DFT results

| Crystal | Symmetry | Case | Method | Result | measured |
|---|---|---|---|---|---|
| Sr2MnS2F2 | P-4m2, #115 | - | PBEsol+DMFT | maximum long-time d-shell magnetic moment in the paramagnetic phase 4.762 Bohr magnetons; max. d-shell μ_inst 4.787 Bohr magnetons | - |
| (110) MgZrNi2Bi2 surface | I-42d, #122 | 4.4 Å film | LDA | ionization potential 4.2 eV | - |
| Fe6GaGe | Amm2, #38 | - | r2SCAN | D(E) averaged from about 0.4 eV below to about 0.4 eV above EF 0.562 states/eV per atom; spin polarization ratio near the Fermi energy -30.64 %; maximum site-projected spin moment 2.526 Bohr magnetons | - |
| (100) barium trisulfide surface | Aea2, #41 | 13.7 Å film | r2SCAN+SOC | theoretical VBM–CBM gap 1.5 eV | BaS3 (P-421m): band gap = 2.51 eV (nanostructure, diffuse reflectance) |